## tetragonal ReRh [P4/mmm]
PET-OMAD-S (machine-learned potential) results
lowest optical-branch frequency at the BZ center (negative for an imaginary mode): 130.6 cm⁻¹

## TaIrCo2 [P4/mmm], +3.38% shear strain between [110] and [001]
DFT (PBE) results
lowest optical-branch frequency at the BZ center (negative for an imaginary mode): 121.1 cm⁻¹

## TaNbN2 [P-6m2]
MACE-MPA-0 (machine-learned potential) results
lowest optical-branch frequency at the BZ center (negative for an imaginary mode): 161.8 cm⁻¹

## CoIr2NiAl4 [I4mm]
SevenNet-l3i5 (machine-learned potential) results
remark: doubtful: it relaxed to a cell whose proportions differ from the given one's by over 8%
lowest optical-branch frequency at the BZ center (negative for an imaginary mode): 94.07 cm⁻¹

## NaLaSn2O6 [I-42m]
SevenNet-l3i5+D3(BJ) (machine-learned potential) results
lowest optical-branch frequency at the BZ center (negative for an imaginary mode): -138.5 cm⁻¹

## AlCu [P4/mmm], +2% biaxial strain in the (110) plane, other dimensions held
r2SCAN meta-GGA results
lowest optical-branch frequency at the BZ center (negative for an imaginary mode): 215.8 cm⁻¹

## hafnium disulfide, two-dimensional crystal, +3% uniaxial strain in its plane, at right angles to a shortest lattice vector
MACE-MPA-0 (machine-learned potential) results
lowest optical-branch frequency at the BZ center (negative for an imaginary mode): 142.1 cm⁻¹

## trigonal Al3As2P [P3m1]
r2SCAN meta-GGA results
lowest optical-branch frequency at the BZ center (negative for an imaginary mode): 73.35 cm⁻¹

## cubic ordered Sn0.375Si0.625 [P-43m]
GFN1-xTB (tight binding) results
lowest optical-branch frequency at the BZ center (negative for an imaginary mode): 30.14 cm⁻¹

## trigonal MoS6W2 [P3m1]
GFN1-xTB (tight binding) results
remark: doubtful: it relaxed to a cell whose proportions differ from the given one's by over 8%
lowest optical-branch frequency at the BZ center (negative for an imaginary mode): 21.00 cm⁻¹

## tetragonal HgMg2Se4Zn [P4mm]
DFT (PBEsol) results
lowest optical-branch frequency at the BZ center (negative for an imaginary mode): -44.88 cm⁻¹

## cubic strontium titanate [Pm-3m], +1% biaxial strain in the (001) plane
DFT-LDA results
lowest optical-branch frequency at the BZ center (negative for an imaginary mode): -98.40 cm⁻¹
relative permittivity ε_r (electronic contribution, averaged over directions): 6.390
observed: unstrained SrTiO3 (Pm-3m): electronic permittivity 5.8 (powder, infrared reflectivity fit)